Calculated properties

Compound & Space group & System & Functional & Remark & net magnetization [Bohr magnetons per atom] & experiment \\
\hline
HfCr₂N₃ (hafnium chromium nitride) & I4/mmm & - & r2SCAN & - & 1.0 & - \\
Mg₂CrB₆ (magnesium chromium boride) & P6/mmm & - & PBEsol & - & 0.1 & - \\
V₄Fe₄Ga₇ intermetallic & I4/mmm & - & PBE & - & 0.4 & - \\
Mo₂PSe₂ & R3̄m & lattice fixed to that of Mo₂PTe₂ & vdW-DF-cx & - & 0.1 & - \\
CoPtMnNi intermetallic & P4mm & - & WC & - & 1.2 & - \\
Co₂Cu₃ intermetallic & R3̄m & -0.5% (0001) biaxial strain & PBE & - & 0.6 & - \\
WReS₃Te & P3m1 & lattice fixed to that of VReS₃Te & vdW-DF-C09 & - & 0.0 & - \\
Cu5CoSbO6 & Cc & - & r2SCAN & - & 0.2 & - \\
K₆MnTe₄ (potassium manganese telluride) & P6₃mc & FM & HSEsol & - & 0.5 & - \\
Fe₇Co₄Mn₃ intermetallic & P4/mmm & - & PBEsol & - & 2.0 & - \\
FeNbTe₃ (iron niobium telluride) & P2₁/m & (010)-layered antiferromagnetic order & PBE+D3(BJ) & - & 0.0 & - \\
Zn₂VAs₂O₉ & I4cm & - & r2SCAN & - & 0.0 & - \\
TiIrAl₂ intermetallic & I4/mmm & - & WC & - & 0.3 & - \\
Mn6SnGeC2 & P4/mmm & -4.5% biaxial strain in the (001) plane & PBEsol & - & 0.5 & unstrained MnSn0.166667Ge0.166667C0.333333 (alloy, Pm-3m): saturation moment per atom = 0.144 μB (1.8 K, isothermal magnetization M(H)) \\
CsKMoF₆ (cesium potassium molybdenum fluoride) & F4̄3m & - & LDA & - & 0.2 & - \\
CrTiCN & P4/mmm & under uniaxial strain of -1% in the [100] direction & LDA & not the ground state & 0.3 & - \\